| crystal | symmetry | system | theory | remark | result | lab value |
|---|---|---|---|---|---|---|
| TaN | P-62m | +1.6% uniaxial strain along [0001] | PBEsol | - | density of states N(E) averaged over approximately E$_{F}$ ± 0.2 eV 0.099 states/eV per atom; energy difference ΔE with respect to the unstrained lattice 5.269 meV atom⁻¹; axial stress under uniaxial loading (tensile positive) 9.536 GPa | - |
| VSrSb$_{2}$ | I4/mmm, no. 139 | - | optB88-vdW | not the ground state; doubtful: it includes the strain energy of another functional's geometry | ΔE$_{f}$ -0.44 eV/atom | - |
| Pt$_{2}$Pd | P$\bar{3}$m1, no. 164 | - | PBEsol | - | ρ$_{0λ}$ along c 4.047 10⁻¹⁶ Ω m² | - |
| ordered Ni$_{2}$Si$_{0.25}$Ge$_{0.75}$ | P$\bar{6}$m2, no. 187 | - | optB88-vdW | - | density of states N(E) averaged over approximately E$_{F}$ ± 0.4 eV 0.568 states/eV per atom | - |
| cubic antiperovskite Ca$_{3}$GeO | Pm$\bar{3}$m, no. 221 | - | HSE06 | - | calculated smallest valence-to-conduction band gap at the same k-point 0.606 eV | Ca3GeO (Imma): band gap 0.8 eV (powder, diffuse reflectance) |
| Hg$_{3}$As$_{2}$ | Pn$\bar{3}$m, no. 224 | - | r2SCAN | doubtful: it includes the strain energy of another functional's geometry | ΔE$_{f}$ 0.35 eV/atom | - |
| TiCrCN | Cm, no. 8 | ε_[010] = +3.6%, uniaxial | LAK | - | net spin moment 0.00 μB per atom | - |
| AlN | Fm$\bar{3}$m, no. 225 | - | MEAM (force field) | without LO-TO splitting | highest optical phonon frequency at Γ 448 cm^-1 | AlN (F-43m): highest zone-centre phonon 646 cm⁻¹ (film, infrared spectroscopic ellipsometry) |
| TiCaO$_{2}$S | P4/mmm, no. 123 | - | LDA | - | volume 14.1 A^3/atom | - |
| ordered SrZr$_{0.5}$Ti$_{0.5}$O$_{3}$ | Amm2, no. 38 | - | mBJ | - | calculated smallest valence-to-conduction band gap at the same k-point 4.103 eV | - |
| Y$_{2}$MgTe$_{4}$ | P$\bar{6}$m2, no. 187 | +2% (0001) biaxial strain, out-of-plane dimension fixed | PBE | - | hole effective mass (harmonic mean over directions) 0.771 m_e; energy difference ΔE with respect to the unstrained lattice 6.607 meV atom⁻¹; half-trace of the in-plane stress tensor (compression negative) 1.244 GPa | - |
| TiAlBaLaO$_{6}$ | F$\bar{4}$3m, no. 216 | - | MACE-MPA-0 (machine-learned potential) | - | minimum optical phonon frequency ω$_{min}$ at the Γ point (imaginary modes negative) -121.8 cm^-1 | - |
| PtCo | Pm$\bar{3}$m, no. 221 | - | LAK | doubtful: it includes the strain energy of another functional's geometry | energy per atom referenced to the CuPt-type structure 6.92 meV atom⁻¹ | - |
| ordered K$_{0.5}$Na$_{0.5}$ZnF$_{3}$ | Fm$\bar{3}$m, no. 225 | ε_[001] = -1.5%, uniaxial | HSE06@PBE | - | calculated electronic band gap 5.85 eV | - |
| sphalerite-type CdTe | - | ε_[110] = -1.2%, uniaxial | PET-OMat-S+D3(BJ) (machine-learned potential) | - | volume 34.6 A^3/atom | unstrained CdTe (F-43m): volume 34.01 Å³/atom (diffraction) |
| PbSi$_{5}$C$_{2}$Ge$_{4}$ | Pm, no. 6 | - | PBEsol | - | density of states N(E) averaged over approximately E$_{F}$ ± 0.4 eV 0.228 states/eV per atom | - |
| SiC | Cm, no. 8 | - | PET-OMAD-S (machine-learned potential) | doubtful: it relaxed to a cell whose proportions differ from the given one's by over 8% | ΔE$_{f}$ 0.57 eV/atom | SiC (phase not stated): formation enthalpy -65.3 kJ/mol (298 K, marked uncertain) |
| HfZrBi2Br2 | - | sheet, +1.5% biaxial strain in its plane | LDA | - | density of states N(E) averaged over approximately E$_{F}$ ± 0.2 eV 0.515 states/eV per atom | - |
| t-Te | - | - | PBE+D3(BJ) | - | G$_{H}$ 24.31 GPa; Young's modulus (Voigt–Reuss–Hill average) 59.99 GPa; elastic modulus C$_{11}$ 57.46 GPa; elastic modulus C$_{12}$ 13.10 GPa; elastic modulus C$_{13}$ 33.59 GPa; elastic modulus C$_{33}$ 84.04 GPa | shear modulus 16 GPa (trigonal), Young's modulus 43 GPa (trigonal), C11 34.4 GPa (trigonal, single crystal, 298 K), C12 8.45 GPa (single crystal), C13 24.9 GPa (trigonal, single crystal, constant electric field), C33 72.2 GPa (trigonal, adiabatic) |
| zincblende Si$_{0.5}$Ge$_{0.5}$ | F$\bar{4}$3m, no. 216 | -0.8% (001) biaxial strain | PBEsol | - | energy difference ΔE with respect to the unstrained lattice 1.386 meV atom⁻¹; half-trace of the in-plane stress tensor (compression negative) -1.245 GPa | - |
| SnHfZn2O6 | R3, no. 146 | at 8 GPa | r2SCAN+rVV10 | doubtful | hole effective mass (harmonic mean over directions) 2.976 m_e | - |
| ordered Hf$_{0.25}$Zr$_{0.5}$Ti$_{0.25}$Se$_{2}$ | R3m, no. 160 | under 4 GPa | PBEsol | - | volume 19.7 A^3/atom | - |
| HfZr$_{2}$CN$_{2}$ | P3m1, no. 156 | - | PBE | - | density of states N(E) averaged over approximately E$_{F}$ ± 0.2 eV 0.284 states/eV per atom | - |
| ordered MnSe$_{0.5}$Te$_{0.5}$ | R3m, no. 160 | AFM, alternating (0001) planes | PBE | - | net spin moment 0.00 μB per atom | - |